Computed values

DFT-r2SCAN predicts that Ag2Ga2S3Te [C2] (+1.5% biaxial strain in the (010) plane, other dimensions held) has a calculated minimum vertical band gap of 1.248 eV.
DFT-HSE06 predicts that tetragonal B₂NP [I4̄2d, no. 122] (-1% uniaxial deformation along [100]) has a calculated minimum vertical band gap of 3.344 eV.
DFT-HSE06 predicts that CdAu2F8 [C2/m] (on the lattice of MgAu2F8) has a calculated minimum vertical band gap of 3.816 eV.
r²SCANh gives VNIBr3 [P-1] a calculated minimum vertical band gap of 1.810 eV.
DFT (LDA) gives hexagonal Al₂O₃ [P6₃/mmc, no. 194] a calculated minimum vertical band gap of 4.540 eV. In experiments on Al2O3 (alpha (corundum), R-3c), the optical gap is 8.7 eV (optical absorption).
DFT-r2SCAN predicts that trigonal KLiBe₂As₂ [P3̄m1, no. 164] has a calculated minimum vertical band gap of 1.990 eV.
DFT-PBEsol gives tetragonal SnGeO₄ [I4̄m2, no. 119] a calculated minimum vertical band gap of 1.837 eV.
mBJ predicts that tetragonal AlBN₂ [P4̄m2, no. 115] has a calculated minimum vertical band gap of 4.533 eV.
HSEsol gives orthorhombic Ga₃B₂As₅ [Imm2, no. 44] a calculated minimum vertical band gap of 1.298 eV.
DFT-HSE06 predicts that orthorhombic ZrSiO₄ [Pnc2, no. 30] (using the TiSiO₄ cell parameters) has a calculated minimum vertical band gap of 6.202 eV.
rVV10 gives monoclinic BiSb₃S₆ [Cm, no. 8] (under an applied pressure of 1 GPa) a calculated minimum vertical band gap of 0.434 eV.
DFT-HSE06 predicts that rhombohedral In₆GaAs₇ [R3m, no. 160] has a calculated minimum vertical band gap of 0.317 eV.
HISS gives tetragonal CsKPdH₂ [I4mm, no. 107] a calculated minimum vertical band gap of 2.276 eV.
DFT-PBEsol predicts that trigonal BaSr₂ZnSi₂O₈ [P3̄m1, no. 164] has a calculated minimum vertical band gap of 4.642 eV.
PBE0 gives trigonal Li₂BaSe₂ [P3̄m1, no. 164] a calculated minimum vertical band gap of 4.458 eV.
DFT (LDA) predicts that Au2Al2SeS3 [Cm] has a calculated minimum vertical band gap of 2.369 eV.
DFT-PBEsol gives Cs3RbS2 [P-4m2] a calculated minimum vertical band gap of 2.007 eV.
DFT-HSE06 predicts that SrSnSO6 [P312] has a calculated minimum vertical band gap of 4.925 eV, a Voigt–Reuss–Hill shear modulus of 55.54 GPa, a Young's modulus (Voigt–Reuss–Hill average) of 143.9 GPa, a c11 of 273.9 GPa, a c12 of 134.0 GPa and a c13 of 52.42 GPa.
RS-DDH gives Ca2InSbO6 [C2/m] (+1.6% biaxial strain in the (100) plane, other dimensions held) a calculated minimum vertical band gap of 4.474 eV. In experiments on unstrained Ca2InSbO6 (P21/c), the band gap is 4.5 eV (powder, diffuse reflectance).
DFT-HSE06 gives rhombohedral Mg₂YBiO₆ [R3, no. 146] a calculated minimum vertical band gap of 3.509 eV.
DFT-HSE06 gives monoclinic Ag₂InGaSe₂Te₂ [C2, no. 5] (+2% equibiaxial strain in (001)) a calculated minimum vertical band gap of 1.020 eV, a strain-induced change in total energy of 5.401 meV per atom and a mean in-plane stress (negative in compression) of 1.448 GPa.
DSH gives monoclinic Ba₂Ag₂S₂Se [C2/m, no. 12] (+3% equibiaxial strain in (001)) a calculated minimum vertical band gap of 2.591 eV.
BEEF-vdW predicts that rhombohedral WSTe [R3m, no. 160] (+2% equibiaxial strain in (0001)) has a calculated minimum vertical band gap of 1.304 eV.
B3LYP predicts that trigonal GaAl₂PSb₂ [P3m1, no. 156] (+3.6% equibiaxial strain in (0001)) has a calculated minimum vertical band gap of 0.644 eV.